Experiment gives ZnTe (cubic, F-43m) an electron affinity of 3.5 eV. According to r2SCAN+D4, the zinc-blende ZnTe (110) surface (10.9 Å thin film) has an electron affinity of 3.20 eV.
According to GGA-PBEsol, the Ga1 In1 P1 Sb1 (11-20) surface (R3m, no. 160) (6.3 Å thin film) has a mean distance to the nearest neighbour of 2.502 Å, a distance between the film's outermost nuclei of 5.168 Å and a shortest distance between two atoms of 2.370 Å.
In experiments on bulk ZrO2 (monoclinic, P21/c), the smallest direct gap is 5.3 eV (electron energy loss spectroscopy). According to GGA-PBEsol, the polar orthorhombic zirconium oxide (100) surface (8.0 Å thin film) has a computed smallest direct gap of 3.625 eV.
Experimentally, SnSe (orthorhombic (GeS-type, Pnma)) has an electron affinity of 4.03 eV ((100) face, photoemission plus optical absorption). According to optB88-vdW, a two-dimensional crystal of α-tin(II) selenide (Pnma, no. 62) (2L) has an electron affinity of 3.68 eV.
At the revPBE level, a (111) slab of copper (Cu) (roughly 10 angstroms thick) shows a work function of 4.68 eV.
According to HSE06@PBE, the (101) surface of Bi2O2Se (I4/mmm) (3.7 Å film) has an electron affinity of 3.17 eV.
According to GGA-PBEsol, a neutral vacancy on the Ag sublattice (next to 6 Ag, 2 Au and 4 Pd) in Ag2 Au1 Pd1 (Pmm2, no. 25) (32-atom host supercell) has a density of states within about 0.4 eV of the Fermi level of 0.344 states/eV per atom.
Experimentally, bulk Hf3S5Se (alloy, P-3m1) has a band gap of 1.73 eV (300 K, optical absorption edge). According to HSE06@PBE, a sheet of Hf3S5Se (Cm) (1 layer) has a computed smallest direct gap of 2.047 eV.
At the LAK level, a neutral N vacancy (site 1 of 3) in Sc5InN6 (P-3m1) (48-atom cell, from the pure elements) (remark: doubtful: it includes the strain energy of another functional's geometry) shows a defect formation energy of 4.11 eV.
According to GGA-PBE, Al1 Ga1 N1 P1 (R3m, no. 160) has a bulk modulus of 101 GPa.
At the GGA-PBEsol level, a substitutional S impurity at the N site in hexagonal indium(III) nitride (4.17% S substitution) shows a lattice constant a of 3.562 Å, a lattice constant c of 5.767 Å, a mean distance from the doped site to its 4 nearest neighbours of 2.501 Å and a change in volume per atom of 2.377 %.
At the r²SCAN level, the As1 In2 P1 (11-20) surface (P3m1, no. 156) (6.3 Å thin film) shows an ionization energy of 5.56 eV.
According to DFT-LDA, a two-dimensional crystal of Hf1 S2 Se2 Zr1 (Cm, no. 8) (1 ML) has an ionization energy of 5.99 eV.
At the GGA-PBEsol level, C6 Mo1 Nb1 W4 (Cm, no. 8) shows an energy of formation of -0.23 eV/atom.
According to HSE06@PBE, Al2 O7 Si1 Sn1 (Cm, no. 8) has a computed band gap of 4.60 eV.
According to rVV10, S1 Te1 Ti1 (P3m1, no. 156) has a computed band gap of 0.00 eV.
According to GGA-PBEsol, a (0001) slab of Mo4 Ta1 (roughly 14 Å in thickness, corresponding to a {111} face of the cubic parent) has a work function of 4.06 eV.
At the GFN1-xTB (tight binding) level, Mo1 Se4 Ti1 (P-6m2, no. 187) (remark: doubtful: it relaxed to a cell whose proportions differ from the given one's by over 8%) shows a volume of 19.8 Å³/atom.
At the GGA-PBE level, Ni4FeRu3 (R-3m) shows a lattice constant a of 5.174 Å and a lattice constant c of 12.68 Å.
At the PET-OMat-S (machine-learned potential) level, Co3 Fe2 Ni3 (P-4m2, no. 115) shows a shear modulus (Hill average) of 87.06 GPa, a Young's modulus (Hill average) of 224.1 GPa, an elastic constant C11 of 235.6 GPa, an elastic constant C12 of 135.6 GPa, an elastic constant C13 of 149.3 GPa and an elastic constant C33 of 237.7 GPa.
According to optB88-vdW, a neutral vacancy on the S sublattice (next to 3 Sn) in Pt3 S2 Se6 Sn1 (P3m1, no. 156) (36-atom host supercell) has a density of states within about 0.4 eV of the Fermi level of 0.137 states/eV per atom.
At the HSE level, Hg substituting for Ga (site 1 of 2) in In3Ga2AlN6 (Cm) (1 in 6) shows a computed widest gap near the Fermi level of 0.554 eV, a computed gap between filled and empty levels of 0.216 eV, a net spin moment of the cell of 1 μB and a largest spin moment on one atom of 0.325 μB.
At the PBE0@PBE level, a two-dimensional crystal of In2 S3 Sb2 Te3 (Cm, no. 8) (2L) shows a computed smallest direct gap of 1.159 eV.
According to SevenNet-0 (machine-learned potential), the Ga2 H2 Sr1 (11-20) surface (P-3m1, no. 164) (6.7 Å thin film) has a surface energy of 0.54 J/m2.